rhombohedral B6Ba2CdO12 in No. 148, +1.5% [1-100]/[0001] shear strain by HSE06@PBE -> computed minimum direct energy gap 6.378 eV
monoclinic AlTaO4 (aluminum tantalate) in No. 12 by GGA-PBE -> computed minimum direct energy gap 4.452 eV
Ca2ZnN2 in I4/mmm, +1.6% biaxial strain in the (001) plane by GGA-PBEsol -> computed minimum direct energy gap 1.062 eV [observed: unstrained Ca2ZnN2 (crystalline Ca2ZnN2, I4/mmm): smallest direct gap = 1.9 eV (powder)]
Mo2S3Te in P3m1 by GW (G0W0 from PBE) -> computed minimum direct energy gap 1.244 eV
cubic TiSiO4 (titanium orthosilicate) in No. 216, in the SnSiO4 lattice by GGA-PBE -> computed minimum direct energy gap 3.718 eV
SnC7 in P-43m by GW (G0W0 from PBE) -> computed minimum direct energy gap 2.418 eV
spinel magnesium indium oxide by HSE06@PBE -> computed minimum direct energy gap 3.455 eV
wurtzite CdTe in P63mc, started as wurtzite by PBEsol+D3(BJ) -> computed minimum direct energy gap 0.907 eV [observed: CdTe (P63mc): band gap = 1.47 eV (film, UV-Vis absorption)]
trigonal Al2GaO6Sc in No. 164 by r²SCAN -> computed minimum direct energy gap 4.169 eV
trigonal ordered WS1.5Se0.5 in No. 156 by GGA-PBE -> computed minimum direct energy gap 1.470 eV
monoclinic ordered WS1.25Se0.75 in No. 8, Cm configuration, 45% heteroatomic pairs by HSE06@PBE -> computed minimum direct energy gap 1.576 eV
Zn2SnO4 in Pbam by HSE06@PBE -> computed minimum direct energy gap 3.069 eV
cubic Cs2SnCl6 (cesium tin(IV) chloride) in No. 225, pressurized to 1 GPa by RPBE -> computed minimum direct energy gap 2.692 eV [observed: Cs2SnCl6 (Fm-3m) at ambient pressure: optical gap = 4.66 eV (diffuse reflectance)]
orthorhombic ordered PbZr0.5Hf0.5O3 in No. 25, +1.6% uniaxial deformation along [001] by GGA-PBE -> computed minimum direct energy gap 2.534 eV
tetragonal ordered CdS0.4Se0.4Te0.2 in No. 119, pressurized to 0.5 GPa by GGA-PBEsol -> computed minimum direct energy gap 0.405 eV
LiMgAs in F-43m, -0.75% uniaxial strain along [001] by GGA-PBEsol -> computed minimum direct energy gap 1.531 eV
InGaTe3, sheet by HSE03 -> computed minimum direct energy gap 0.651 eV
cubic lead hafnate in No. 221 by GGA-PBE -> computed minimum direct energy gap 2.440 eV [observed: PbHfO3 (perovskite, Pbam): band gap = 3.4 eV (optical measurement)]
trigonal HgMg3O6Zn2 in No. 156 by r²SCAN -> computed minimum direct energy gap 0.395 eV
monoclinic GeN2OSi in No. 8, (001) plane strained biaxially by -1% by HSE06@PBE -> computed minimum direct energy gap 5.284 eV
rhombohedral N8Si3Zr3 in No. 146 by HSE06@PBE -> computed minimum direct energy gap 3.789 eV
monoclinic ordered ZnS0.75Se0.25 in No. 6 by GGA-PBEsol -> computed minimum direct energy gap 1.758 eV
cubic Hf2O6PbSr in No. 225, in the PbSrTi2O6 lattice by GGA-PBEsol -> computed minimum direct energy gap 3.710 eV
orthorhombic GeSi11 in No. 25 by DFT-LDA -> computed minimum direct energy gap 0.589 eV
hexagonal ordered Sn1.5Ge1.5N4 in No. 174, (0001) plane strained biaxially by +2% by r²SCAN -> computed minimum direct energy gap 0.646 eV
orthorhombic HgMgTe3Zn in No. 44, (001) plane strained biaxially by +1% by GGA-PBEsol -> computed minimum direct energy gap 0.721 eV
ordered MoSe0.5S1.5, two-dimensional (2D) nanosheet, biaxial strain ε∥ = +0.8% by HSE06@PBE -> computed minimum direct energy gap 1.998 eV
β-silicon nitride, -0.75% uniaxial deformation along [0001] by HSE06@PBE -> computed minimum direct energy gap 6.141 eV [observed: unstrained Si3N4 (γ, spinel, Fd-3m): band gap = 5.05 eV (direct)]
tetragonal KLaO6Sn2 in No. 123, (001) plane strained biaxially by +3% by HSE06@PBE -> computed minimum direct energy gap 3.237 eV
LiLaMo2O8 in I-4, at 8 GPa by HSE06@PBE -> computed minimum direct energy gap 5.231 eV
rutile TiO2 in P42/mnm, +1.5% biaxial strain in the (001) plane by DFT-LDA -> computed minimum direct energy gap 1.807 eV [observed: unstrained TiO2 (rutile, P42/mnm): smallest direct gap = 3.2 eV]
rutile MgF2 in P42/mnm, at 10 GPa by GLLB-SC -> computed minimum direct energy gap 13.29 eV [observed: MgF2 (P42/mnm) at ambient pressure: band gap = 12.2 eV]